First-principles data

With r2SCAN, we obtain for V5Ru4Co (P4/mmm, No. 123) (-0.75% equibiaxial strain in (001)) a strain normal to the (001) plane of 0.868 %.
Calculations on Sr6TeS4Se (C2/m, No. 12) with PBEsol (remark: doubtful) yield a mean electron effective mass of 0.40 m_e.
With PBEsol, we obtain for Fe4Cd3Ge (P4/mmm, No. 123) a formation energy of 0.26 eV/atom.
With TPSS, we obtain for AuS (P63/mmc, No. 194) (remark: doubtful: it includes the strain energy of another functional's geometry) an energy relative to the P21/c structure of 308.2 meV/atom.
Calculations on Mn2CoMg (F-43m, No. 216) (in the Mn2CoAl lattice) with MVS yield a density of states within about 0.2 eV of the Fermi level of 0.720 states/eV per atom, a mean Fermi velocity of 2.077 10⁵ m/s, a spin polarisation near the Fermi level of -38.10 % and a largest spin moment on one atom of 3.409 μB.
With r2SCAN, we obtain for AgInAl2Te4 (I-4, No. 82) (remark: doubtful: it relaxed to a cell whose proportions differ from the given one's by over 8%) a volume of 32.0 Å³/atom.
Calculations on NiHgC6N6 (Fm-3m, No. 225) with HSE06 yield a volume of 22.5 Å³/atom.
Calculations on CsNa2AgO2 (I4/mmm, No. 139) with HSE06 yield a calculated smallest direct gap of 3.579 eV.
With HSE06, we obtain for Au2SnSb2 (R-3m, No. 166) (+1.5% equibiaxial strain in (0001)) a density of states within about 0.2 eV of the Fermi level of 0.400 states/eV per atom, an energy relative to the unstrained cell of 1.815 meV/atom and a mean in-plane stress, positive in tension of 0.772 GPa.
Calculations on PtNb2S6 (P-1, No. 2) (atomic ordering with P-1 symmetry) with PET-OMAD-S (machine-learned potential) (remark: doubtful: it includes the strain energy of another functional's geometry) yield an energy relative to the C2/m order of -8.336 meV/atom.
Calculations on Nb4CoPt3Al4 (Pm) (-2.4% uniaxial strain along [010], other dimensions held) with r2SCAN yield a calculated band gap of 0.00 eV.
Calculations on Mg6TiO8 (Fm-3m, No. 225) (+1% axial strain in the [001] direction) with MS1 (remark: doubtful) yield a mean electron effective mass of 3.06 m_e.
Calculations on RuSb (Pnma, No. 62) (+2.4% equibiaxial strain in (010)) with LDA yield a calculated band gap of 0.00 eV. In experiments on unstrained RuSb (Pnma), the band gap is 0 eV (a metal, no gap).
Calculations on Mn23B6 (Fm-3m) (at 1.5 GPa) with PBEsol (remark: doubtful) yield a net magnetic moment of 0.42 μB/atom.
With PBEsol, we obtain for L12 PdCu3 (+1.5% [110] uniaxial strain, lateral dimensions fixed) a calculated band gap of 0.00 eV. Measurements on unstrained PdCu3 (Fm-3m) find a band gap of 0 eV (a metal, no gap).
With rev-vdW-DF2, we obtain for TlF (Pbcm) a calculated smallest direct gap of 2.935 eV.
Calculations on C12H6Se6 (C2/c, No. 15) with r2SCAN+D3(BJ) yield a calculated smallest direct gap of 1.123 eV.
Calculations on V2Pt3S4Se6 (P3m1, No. 156) with rev-vdW-DF2 yield a lattice constant a of 3.605 Å, a lattice constant c of 26.44 Å, a density of 7.196 g/cm³ and a mean distance to the nearest neighbour of 2.469 Å.
With MVS, we obtain for Ca3STe2 (P-3m1, No. 164) a calculated smallest direct gap of 3.079 eV.
With rMS-RPBEl, we obtain for InAl3As2P2 (P3m1, No. 156) a volume of 23.5 Å³/atom.
With r2SCAN+rVV10, we obtain for Ca3WO6 (Fm-3m) (at 3 GPa) a calculated smallest direct gap of 3.200 eV.
Calculations on Sr2CdSb2 (Cmc21, No. 36) with r2SCAN yield an elastic Debye temperature of 202.0 K.
With HSE06, we obtain for ordered Sc2Te0.5Se2.5 (C2, No. 5) (+3.6% axial strain in the [100] direction) a lattice constant a of 12.28 Å, a lattice constant b of 6.764 Å, a lattice constant c of 7.501 Å, a density of 4.561 g/cm³, a mean distance to the nearest neighbour of 2.699 Å and a shortest distance from Te to its first shell of neighbours of 2.871 Å.
With LDA, we obtain for Mn2CP2O2 (C2/m, No. 12) a net magnetic moment of 0.00 μB/atom.